Compound; Space group; System; lab value; Theory; Remark; Mean atomic volume [Å³/atom]
MnRh₂Ta; #123; -; -; SevenNet-l3i5 (machine-learned potential); doubtful: it relaxed to a cell whose proportions differ from the given one's by over 8%; 15
Hf₂Se₇TeZr₂; #6; under uniaxial strain of -1.5% in the [100] direction; -; HSE06+D3; -; 26
Co2Ni3Pt3Al4; Pm; at 5 GPa; -; PBEsol; -; 12
Ga₇InS₃Se₅; #156; -; -; rev-vdW-DF2; -; 24
AsCuGeSe; #160; -; -; MACE-MPA-0 (machine-learned potential); -; 22
Pt₂Zn; #227; -; -; HSE06; -; 17
CoNi₅PdPt; #123; under uniaxial strain of -0.5% in the [110] direction; -; EAM (force field); -; 12
NiRh2Cu5; Pmmm; -; -; PET-OMat-S (machine-learned potential); -; 12
Ba2Au6SiGe; P4mm; at 8 GPa; -; r2SCAN; -; 21
As₄Cu₂Sr₃Zn₂; #164; +2.4% isotropic strain within the (0001) plane; -; r2SCAN; -; 23
rock-salt lanthanum monosulfide; -; -; volume 24.24 Å³/atom (diffraction); LDA; -; 24
RhTi₂; #139; under uniaxial strain of +3% in the [001] direction; -; r2SCAN; -; 15